First-principles data

Sr2ThSe4 (space group Cmmm, #65)
functional: HSEsol
volume: 33.7 Å³/atom

MnFeScO4 (space group Imma, #74)
functional: DFT (r2SCAN)
volume: 11.3 Å³/atom

SrTa2O6 (strontium metatantalate) (space group P4/mmm, #123)
functional: DFT (PBE)
volume: 14.0 Å³/atom
experiment: SrTa2O6 (Pnma): volume 13.12 Å³/atom (diffraction)

TlPbCuO2 (space group P-1, #2)
functional: r2SCAN+rVV10
volume: 19.7 Å³/atom

Sr3Tc2O7 (space group I4/mmm, #139)
functional: r2SCAN+rVV10
volume: 13.2 Å³/atom

HfNi2CuBe2 (space group Cmmm, #65)
functional: DFT (r2SCAN)
volume: 11.5 Å³/atom

BaTc2As2 (space group I4/mmm, #139)
functional: r2SCAN+rVV10
volume: 21.6 Å³/atom

CuAlTe2 (space group I-42d)
functional: DFT (r2SCAN)
volume: 27.4 Å³/atom